DFT results

## Bi1 Nb1 O6 Sn2 in Pmm2
r2SCAN+rVV10 results
remark: doubtful
mh* (harmonic average over directions): 0.831 m₀

## Bi1 Ca2 Cl1 in P3m1
PBEsol results
volume: 34 Å³ per atom

## In5AsSb4 in P4/mmm
PW91 results
remark: doubtful
N(E) within ~0.2 eV of EF: 0.501 states/eV per atom

## cubic monostrontium ruthenate in Pm-3m
PBEsol results
volume: 12 Å³ per atom
experiment: SrRuO3 (Pnma): volume 12.08 Å³/atom (diffraction)

## Be1 Ga2 P2 S1 in P-6m2
SevenNet-0 (machine-learned potential) results
lowest zone-center optical phonon frequency (negative if imaginary): -100.2 cm-1

## Ge2 Pb1 Si1 in Cm
PBE results
N(E) within ~0.4 eV of EF: 0.181 states/eV per atom

## ordered Si0.25Ge0.75 in P3m1, +3% biaxial strain parallel to (0001)
LDA results
calculated band gap Eg: 0.0 eV

## Ge4 Hf3 Ni4 in Immm
PBE results
magnetic moment: 0.0 μB/atom

## diniobium pentoxide (Nb2O5) in P2/m, -1% uniaxial deformation along [010]
HSE06@PBE results
calculated minimum direct band gap: 4.538 eV
experiment: unstrained Nb2O5 (orthorhombic, Pbam): band gap 3.5 eV

## In1 N5 Sc3 Y1 in Cmcm
PBE results
remark: doubtful: it includes the strain energy of another functional's geometry
total energy with respect to the I4mm-ordered phase: 3.917 meV atom⁻¹

## Ga1 O3 Sc1 in Cm
MACE-MPA-0+D3(BJ) (machine-learned potential) results
remark: without LO-TO splitting
highest phonon wavenumber at q = 0 (without LO–TO splitting): 729 cm-1

## MoCo8Ni in P3m1
EAM (force field) results
lowest zone-center optical phonon frequency (negative if imaginary): 33.95 cm-1

## indium monophosphide (InP), -0.5% uniaxial deformation along [110]
PBE results
lowest zone-center optical phonon frequency (negative if imaginary): 290.5 cm-1

## CuAu-ordered Al0.5In0.5As in P-4m2, uniaxial ε_[110] = +1.6%, ε⊥ = 0
HSE06 results
calculated minimum direct band gap: 1.256 eV

## HfO2 in P42/nmc, -3.6% biaxial strain in the (001) plane, other dimensions held
PBEsol results
lowest zone-center optical phonon frequency (negative if imaginary): 122.8 cm-1
mean electronic dielectric constant ε∞: 5.175
experiment: unstrained HfO2 (phase not stated): electronic permittivity 4 (refractive index squared)

## Ga2 In1 O6 Sc1 in P3m1
PBEsol results
remark: doubtful
mh* (harmonic average over directions): 0.720 m₀

## Mo3RuNi2Si3 in P3m1
WC results
remark: doubtful: it includes the strain energy of another functional's geometry
E_f: 0.0 eV per atom

## B2 caesium auride
LDA results
mh* (harmonic average over directions): 0.191 m₀

## stumpflite (PtSb)
PBE results
volume: 22 Å³ per atom
experiment: volume 20.10 Å³/atom (diffraction)

## Au1 Cu1 Sn2 in P-3m1, +1.2% uniaxial deformation along [0001]
PBEsol results
lattice parameter a: 4.214 Å
lattice parameter c: 5.300 Å
crystallographic density Dx: 10.14 g cm⁻³
mean distance to the closest neighbouring atom: 2.683 Å
distance from copper to the closest atom in its first coordination shell: 2.650 Å
distance from Cu to its farthest first-shell neighbor: 2.717 Å
experiment: unstrained Au1 Cu1 Sn2 (P-3m1): a = 4.26, c = 5.269 Å (single crystal, X-ray diffraction)

## ordered Ga0.2Al0.8P in Imm2, -0.5% uniaxial deformation along [010]
PET-OMat-S+D3(BJ) (machine-learned potential) results
volume: 20 Å³ per atom

## Al1 Ga1 In2 N4 in P3m1
PET-MAD-S 1.6 (machine-learned potential) results
volume: 13 Å³ per atom

## Sr2ZrSnO6 in P4/mmm
rigid-ion Morse (force field) results
volume: 14 Å³ per atom

## Pd5Al3 in Pbam, +3% biaxial strain in the (010) plane
PBEsol results
N(E) within ~0.4 eV of EF: 0.355 states/eV per atom
strain-induced change in total energy: 19.28 meV atom⁻¹
mean biaxial stress (tension positive): 6.608 GPa